formula  symmetry  case  theory  remark  result  experiment
MgZn<sub>3</sub>O<sub>4</sub>  Cmmm, orthorhombic  -1.6% uniaxial strain along [100]  PBE0  -  calculated VBM–CBM gap 3.88 eV  MgZn3O4 (alloy, P63mc): band gap = 3.83 eV (film, optical absorption)
Au<sub>2</sub>ZnGa<sub>2</sub>  P-3m1, trigonal  on the lattice of Pt2ZnGa2  MS0  -  average DOS within approximately ±0.2 eV of the Fermi level 0.231 states/eV per atom  -
W5Ag  Cmmm  -2% biaxial strain in the (001) plane  HSE06  -  average DOS within approximately ±0.2 eV of the Fermi level 0.453 states/eV per atom; E<sub>strain</sub> 21.99 meV atom⁻¹; ⟨σ<sub>∥</sub>⟩ (tension positive) -11.58 GPa  -
Nb<sub>2</sub>Ta<sub>2</sub>CN<sub>3</sub>  P3m1, trigonal  -  LDA  doubtful: it includes the strain energy of another functional's geometry  formation energy -1.16 eV atom⁻¹  -
CaNiCN  P4/nmm, tetragonal  -  LDA  -  average DOS within approximately ±0.2 eV of the Fermi level 0.329 states/eV per atom  -
MgCdZn3Te5  R3m  -  MACE-MPA-0+D3(BJ) (machine-learned potential)  -  polycrystalline shear modulus in the Voigt-Reuss-Hill approximation 15.43 GPa; Young's modulus (Voigt–Reuss–Hill average) 41.75 GPa; elastic tensor component C<sub>11</sub> 73.02 GPa; elastic tensor component C<sub>12</sub> 35.91 GPa; elastic tensor component C<sub>13</sub> 31.68 GPa; elastic tensor component C<sub>33</sub> 82.33 GPa  -
BaMg<sub>2</sub>P<sub>2</sub>O<sub>8</sub>  P-3, trigonal  -  HSE06  without LO-TO splitting  ω<sub>max</sub>(Γ) 1198 cm-1  -
HgIn<sub>4</sub>P<sub>4</sub>Se  R3m, rhombohedral  -  PBEsol  doubtful: the gap is so narrow that the bands may be inverted  m<sub>e</sub>* 0.03 m0  -
Cd<sub>4</sub>SSe<sub>2</sub>Te  R3m, rhombohedral  -  r2SCAN  -  direction-averaged hole mass m<sub>h</sub> (harmonic mean) 0.269 m0  -
D019 Fe<sub>3</sub>Ga  P6<sub>3</sub>/mmc, hexagonal  -0.8% biaxial strain in the (10-10) plane  PET-OMat-S (machine-learned potential)  -  volume per atom 12.1 Å³ per atom  unstrained Fe3Ga (Pm-3m): volume = 12.67 Å³/atom (diffraction)
BaCrF6  R-3  -  vdW-DF-C09  doubtful: it includes the strain energy of another functional's geometry  formation energy -3.14 eV atom⁻¹  -
Co<sub>5</sub>Ir  C2/m, monoclinic  -  MACE-MPA-0 (machine-learned potential)  -  polycrystalline shear modulus in the Voigt-Reuss-Hill approximation 117.7 GPa; Young's modulus (Voigt–Reuss–Hill average) 299.4 GPa; Poisson's ratio from the Hill-averaged bulk and shear moduli 0.272; longitudinal wave speed c<sub>L</sub> in a polycrystal 5.719 km/s; shear sound speed (polycrystalline) 3.199 km/s; Debye temperature from elastic constants 466.7 K  -
SnW<sub>2</sub>Se<sub>6</sub>  C2/m, monoclinic  -  rVV10  -  formation energy -0.32 eV atom⁻¹  -
Li6ZrSn  Amm2  -  r2SCAN  -  formation energy -0.05 eV atom⁻¹  -
BaAl<sub>2</sub>Se<sub>2</sub>Te<sub>2</sub>  Cccm, orthorhombic  +1% uniaxial strain along [100]  r2SCAN+D4+SOC  -  calculated direct gap E<sub>g</sub>,dir 2.911 eV  -
BeMgCd<sub>2</sub>Te<sub>3</sub>Se  Cm, monoclinic  -  r2SCAN  -  ε(0) 9.5  -